compound & space group & system & experimental value & theory & remark & result \\
\hline
SrB6 & Pm-3m & -0.8% uniaxial strain along [110] & - & vdW-DF-C09 & without LO-TO splitting & highest optical phonon frequency at Γ 1270 cm^-1 \\
P$_{2}$PtSi$_{3}$ & P1 & - & - & DFT-r2SCAN & - & V/N 17.1 Å3/atom \\
MoSe$_{6}$Te$_{2}$W$_{3}$ & - & 2D sheet, ΔL/L$_{0}$ = +2% along the in-plane direction orthogonal to a shortest lattice vector, other dimensions clamped & - & HSE06@PBE & doubtful & electron affinity (EA) 3.13 eV \\
Au$_{3}$CsS$_{2}$ & P$\bar{3}$m1 & - & a = 6.192 Å (single crystal, single-crystal diffraction) & DFT-r2SCAN & - & D$_{calc}$ 7.265 g cm⁻³; mean nearest-neighbour distance 2.576 angstrom; unit cell dimension a 6.315 angstrom; unit-cell parameter c 5.214 angstrom; mean bond length between the Au site and its 2 nearest neighbours 2.325 angstrom \\